Cu2GeS3 in Imm2, +2.4% uniaxial strain along [001]
functional: PBEsol
volume: 18.0 Å³/atom

LiZnP (lithium zinc phosphide) in F-43m, under 9 GPa
functional: rSCAN
volume: 14.0 Å³/atom
observed: LiZnP (F-43m) at ambient pressure: volume = 16.08 Å³/atom (diffraction)

ZrVSn in I4/mmm
functional: r2SCAN+D3(BJ)-ATM+SOC
volume: 19.4 Å³/atom

CaTiO3 in R-3
functional: r2SCAN
volume: 12.1 Å³/atom
observed: CaTiO3 (Pnma): volume = 11.18 Å³/atom (diffraction)

Mo2RuNi in P4/mmm
functional: BLYP
volume: 14.6 Å³/atom

TiNiIn intermetallic in P-62m
functional: SG4
volume: 15.6 Å³/atom

GaAl3As4 in Pmm2
functional: LDA
volume: 22.3 Å³/atom

V4Mo3W intermetallic in Fmmm
functional: r2SCAN+rVV10
volume: 14.3 Å³/atom

CdSnGeZnO4 in Pm
functional: PBEsol
volume: 14.1 Å³/atom

Ta3Ag intermetallic in Pm-3n
functional: PBEsol
volume: 17.4 Å³/atom

MgCd4Se5 in R3m
functional: r2SCAN+D4
volume: 28.0 Å³/atom

Pb4SSeTe2 in P3m1
functional: r2SCAN
volume: 39.0 Å³/atom

ZnSiN2 (zinc silicon nitride) in R3m
functional: r2SCAN
volume: 10.5 Å³/atom

Ti4Ga3Si5 in Cm
functional: HSE06
volume: 14.7 Å³/atom

In3SbTe2 (indium antimony telluride) in C2/m
functional: r2SCAN
volume: 29.4 Å³/atom

PtRhB2 in F222
functional: PBEsol
remark: doubtful: it relaxed to a cell whose proportions differ from the given one's by over 8%
volume: 13.2 Å³/atom